DFT results

| compound | symmetry | system | method | remark | top optical phonon [cm⁻¹] | experimental value |
|---|---|---|---|---|---|---|
| NaSbOSe | R3m | - | GGA-PBEsol | without LO-TO splitting | 283 | - |
| rock-salt ZrN | Fm-3m | at 7.5 GPa | GGA-PBEsol | without LO-TO splitting | 526 | - |
| Ti3C2Ge | P6_3/mmc | - | MACE-MPA-0 (machine-learned potential) | without LO-TO splitting | 673 | highest zone-centre phonon 664 cm⁻¹ (highest Raman-active mode, A1g, Raman spectroscopy) |
| ReW3O12 | Pmm2 | - | SevenNet-l3i5 (machine-learned potential) | without LO-TO splitting | 943 | - |
| columbite-type SnO2 | - | -2.25% uniaxial strain along [100], other dimensions held | GGA-PBEsol | without LO-TO splitting | 738 | unstrained SnO2 (P42/mnm): highest zone-centre phonon 781 cm⁻¹ (Raman) |
| CdMg2PAs | P3m1 | +2.4% biaxial strain in the (0001) plane | GGA-PBE | without LO-TO splitting | 261 | - |
| MoAl | Cmmm | - | PET-OMat-S (machine-learned potential) | without LO-TO splitting | 355 | - |
| ZrHfBa2O6 | P4/mmm | -1.5% uniaxial strain along [110] | GGA-PBEsol | without LO-TO splitting | 727 | - |
| W3K2O9 | P-3m1 | - | PET-OMAD-S (machine-learned potential) | without LO-TO splitting | 837 | - |
| BN | Fmm2 | +2.4% uniaxial strain along [100] | rev-vdW-DF2 | without LO-TO splitting | 1311 | unstrained BN (hexagonal, P63/mmc): highest zone-centre phonon 1370 cm⁻¹ (Lorentz oscillator parameters from literature infrared data) |
| ScTaPd2Ge2 | R3m | - | PET-OMat-S (machine-learned potential) | without LO-TO splitting | 239 | - |
| cubic perovskite AlYO3 | - | - | GGA-PBEsol | without LO-TO splitting | 789 | - |
| breithauptite (NiSb) | P63/mmc | +2% uniaxial strain along [0001] | r2SCAN meta-GGA | without LO-TO splitting | 235 | - |
| SnPbSSe | R3m | - | optB88-vdW | without LO-TO splitting | 182 | - |
| GaIn2As3 | I-4m2 | +2.4% biaxial strain in the (001) plane, other dimensions held | GGA-PBEsol | without LO-TO splitting | 226 | - |
| TiAgTl2F6 | Fm-3m | - | SevenNet-l3i5 (machine-learned potential) | without LO-TO splitting | 496 | - |